Calculated properties

crystal, space group, case, observed, functional, remark, result
Co2FeNi, P2/m, -, -, DFT (PBEsol), -, density of states within about 0.2 eV of the Fermi energy 0.878 states/eV per atom; Fermi-surface average of v_F 2.984 10⁵ m/s; electron spin polarization in an energy window around E_F -59.67 %; maximum spin magnetic moment on a single atom 2.527 μB; intraband plasma frequency ω_p (isotropic average) 6.049 eV; direction-averaged resistivity scaling figure of merit (ρ_0λ) 7.102 10⁻¹⁶ Ω m²
C2SiTi, P3m1, "-1.5% biaxial strain in the (11-20) plane, other dimensions held", -, DFT (PBEsol), -, mean nearest-neighbor separation 1.910 Å; minimum first-shell coordination distance d_min of Ti 1.952 Å; first-shell Ti bond distance (max.) 2.060 Å
CGe2HfSi2, P3m1, -, -, DFT (PBEsol), -, enthalpy of formation 0.0 eV per atom
Ti3VO6, Pm, +2% uniaxial strain along [010], -, DFT (PBEsol), -, density of states within about 0.2 eV of the Fermi energy 0.448 states/eV per atom; electron spin polarization in an energy window around E_F -4.31 %; maximum spin magnetic moment on a single atom 0.222 μB; total energy per atom referenced to zero strain 3.496 meV atom⁻¹; longitudinal stress in uniaxial tension (+) or compression (−) 5.449 GPa
Al4CdO8Zn, F-43m, -, -, DFT (PBEsol), without LO-TO splitting, top zone-centre optical mode 815 cm⁻¹
Al2Ga2N3P, Pm, -, -, PET-OMat-S (machine-learned potential), -, lowest zone-center optical phonon frequency (negative if imaginary) 130.9 cm⁻¹
Hf3ZrO8, Amm2, on the lattice of Hf3TiO8, -, DFT-LDA, -, CBM effective mass 0.95 m₀
C6Si5V, P3m1, -, -, PET-OMat-S (machine-learned potential), without LO-TO splitting, top zone-centre optical mode 881 cm⁻¹
Al2CuTi, P4/mmm, on the lattice of CoCuAl2, -, DFT (PBEsol), -, mean nearest-neighbor separation 2.499 Å; mean Ti-site bond distance (CN = 8) 2.499 Å
AlCuMn2, Pmmm, -, -, PBE+rVV10L, -, density of states within about 0.2 eV of the Fermi energy 0.793 states/eV per atom; Fermi-surface average of v_F 3.190 10⁵ m/s; electron spin polarization in an energy window around E_F -35.27 %; maximum spin magnetic moment on a single atom 2.640 μB
spinel magnesium gallium oxide, Fd-3m, -2% biaxial strain in the (001) plane, -, DFT (PBE), -, volume 11 Å^3/atom
Co4Li3O8W, C2/m, -, -, PBE+U, -, volume 10 Å^3/atom
ordered Cd0.75Hg0.25Te, Cm, -, -, DFT (PBEsol), -, minimum first-shell coordination distance d_min of Te 2.811 Å; first-shell Te bond distance (max.) 2.821 Å
As2B3GaN2, P3m1, -, -, r²SCAN+rVV10, -, enthalpy of formation 0.4 eV per atom
Fe2Ge3Sc3, Cmcm, -, -, DFT (PBE), -, enthalpy of formation -0.6 eV per atom
WTi3Si2Ge2, Pmm2, -, -, DFT (PBE), doubtful: it includes the strain energy of another functional's geometry, enthalpy of formation -0.3 eV per atom
Ge3HfN8SiSn, Pm, "+1.5% uniaxial strain along [100], other dimensions held", -, DFT (PBE), -, mean nearest-neighbor separation 1.870 Å; minimum first-shell coordination distance d_min of Ge 1.859 Å; first-shell Ge bond distance (max.) 1.948 Å
Ga2SiO5, Pnma, -, -, HSE06@PBE, -, calculated band gap 5.0 eV
CoFe4Mn3, C2/m, -1% uniaxial strain along [100], -, DFT (PBEsol), -, net magnetization 1.7 μB/atom
Hf3N2O3, Cmcm, -0.75% uniaxial strain along [100], -, DFT (PBEsol), -, volume 14 Å^3/atom
ordered VSe0.5S0.5, P-6m2, -, -, PET-MAD-S 1.6 (machine-learned potential), -, C44 140.5 GPa; Voigt-Reuss-Hill Poisson ratio ν_VRH 0.218; v_L (polycrystal) 6.534 km/s; v_t (polycrystal) 3.922 km/s; Debye temperature from elastic constants 532.0 K
AlGaIn2O6, P-6m2, -, -, PBEsol+D3, -, enthalpy of formation -2.1 eV per atom
ordered Ge0.5Si0.5O2, F-43m, -, -, DFT (PBEsol), -, CBM effective mass 0.48 m₀
Ga2Li3S6Sc, -, "sheet, on the lattice of Li3AlGa2S6", -, r²SCAN+rVV10, -, ionization potential (IP) 7.4 eV
MgO, P42/mnm, -1% uniaxial strain along [001], "unstrained MgO (Fm-3m): volume 9.34 Å³/atom (296 K, diffraction)", LAK, -, volume 12 Å^3/atom
CK6Se, P-6m2, -, -, PET-MAD-S 1.6 (machine-learned potential), -, C11 -118.6 GPa; C12 147.5 GPa; C13 6.63 GPa; C33 24.95 GPa; C44 0.45 GPa
1T-platinum(IV) selenide, P-3m1, -, -, DFT (PBE), -, density of states within about 0.2 eV of the Fermi energy 0.231 states/eV per atom; Fermi-surface average of v_F 4.765 10⁵ m/s
Ga2Te5, I4/m, -, -, PET-OMat-S+D3(BJ) (machine-learned potential), -, modulus of rigidity (Hill average) 19.69 GPa; E_VRH 46.52 GPa; C11 49.55 GPa; C12 5.91 GPa; C13 12.07 GPa; C33 62.53 GPa
MoO9W2, P-3m1, -, -, SevenNet-l3i5 (machine-learned potential), -, modulus of rigidity (Hill average) 111.4 GPa; E_VRH 284.4 GPa; C11 357.7 GPa; C12 107.1 GPa; C13 173.7 GPa; C33 289.9 GPa
β-brass (CuZn), Pm-3m, -, "C44 82.4 GPa (298 K, adiabatic), Poisson's ratio 0.356 (298 K, adiabatic, Hill average of single-crystal elastic constants, ultrasonic)", DFT (PBE), -, C44 83.32 GPa; Voigt-Reuss-Hill Poisson ratio ν_VRH 0.367
scandium orthotantalate (ScTaO4), Cmmm, -3% biaxial strain in the (100) plane, -, DFT (PBEsol), -, lowest zone-center optical phonon frequency (negative if imaginary) 84.52 cm⁻¹; average high-frequency dielectric constant 5.406
ordered W0.25Mo0.75S2, Imm2, -0.75% uniaxial strain along [100], -, PBE+D3(BJ), -, hole effective mass (harmonic mean over directions) 0.712 m₀; total energy per atom referenced to zero strain 0.770 meV atom⁻¹; longitudinal stress in uniaxial tension (+) or compression (−) -1.732 GPa